We ran HSE06 on a (101)-oriented surface of bismuthinite (Bi₂S₃) in Pnma (top layer S, then S, from the bulk band edges) and found that its electron affinity is 4.60 eV.
We ran HSE06 on a (102̄)-oriented surface of DyP₅ in P2₁/m (top layer a half-occupied layer of P, then DyP₂, from the bulk band edges) (remark: 4f levels left out) and found that its ionisation energy is 6.00 eV.
We ran RPA+ on HSE06's orbitals on interstitial vanadium diffusion in zinc blende GaP (2+ charge state, unpaired electrons: 3) and found that its three-dimensional diffusion barrier is 1.66 eV.
When a (0001)-oriented surface of Rh₃DyB₂ in P6/mmm (top layer a half-occupied layer of Rh, then DyB₂) is calculated with r2SCAN, the average surface energy of the two slab faces is 2.23 J m⁻² and the mean tensile surface stress τ (in-plane average) is 0.7 N/m.
When a (111)-oriented surface of L21 InTiPd₂ (top layer a half-occupied layer of In, then Pd) is calculated with r2SCAN, the out-of-plane displacement of outer indium atoms (positive away from the slab centre) is -0.13 Å.
We ran r2SCAN+rVV10 on a neutral selenium-site vacancy in GeSe₂ in Ibam (under selenium-rich conditions) and found that its formation enthalpy is 1.76 eV.
We ran r2SCAN on a (001)-oriented surface of V₃TiO₉ in C2/c (top layer O, then TiO) and found that its work function φ is 7.40 eV.
We ran r2SCAN with HSE06 band edges on a fluorine-on-tellurium substitution in Al₂Cu₂TeSe₃ in C2 (at the allowed chemical potentials that minimize its formation energy) and found that its defect formation energy ΔHD,q (q = +1, EF = EV) is 1.19 eV and its defect formation energy ΔHD,q (q = -1, EF = EV) is 4.28 eV.
We ran r2SCAN on a (010)-oriented surface of V₆Si₅ in Ibam (top layer a half-occupied layer of Si, then VSi) and found that its mean in-plane tensile surface stress is 3.2 N/m.
We ran r2SCAN on O and S on each other's sites in Zn4OS3 in P-43m (charge: 0) and found that its ΔE for site exchange of a nearby atom pair is -0.30 eV.
We ran r2SCAN on a (101̄0)-oriented surface of Al₅Ba₅Si in P6̄m2 (top layer 2 Ba, then 2 Al) and found that its work function φ is 2.44 eV.
When an indium-site vacancy in SnIn₂O₅ in Cmcm is calculated with r2SCAN with HSE06 band edges (remark: further charges may be stable), the unpaired electron number in the q = +2 state is 1, the unpaired electron number in the q = +1 state is 2, the unpaired electron number in the q = 0 state is 1, the unpaired electron number in the q = -2 state is 1 and the unpaired electron number in the q = -3 state is 0.00.
When VO₂ in Pca2₁ is calculated with r2SCAN+U, the V/N is 9.8 A^3/atom. When VO2 (P21/c) is measured, the volume is 9.84 Å³/atom (diffraction).
When a silver-site vacancy in AgSrAsO₄ in Cmcm is calculated with r2SCAN with HSE06 band edges (remark: further charges may be stable), the unpaired electron number in the q = 0 state is 1 and the unpaired electron number in the q = -1 state is 0.00.
We ran r2SCAN with HSE06 band edges on a chlorine-on-oxygen substitution in Ga₂O₃ in Pbcn (Wyckoff position 8d at (0.15, 0.39, 0.4)) and found that its trap level Et − Ev (+1/0) is 4.28 eV and its donor ionization energy (+1/0) is 0.01 eV.
We ran r2SCAN on a small electron polaron in stannite SnBeCu₂S₄ (remark: no self-trapped carrier was found) and found that its polaron binding energy is 0.00 eV.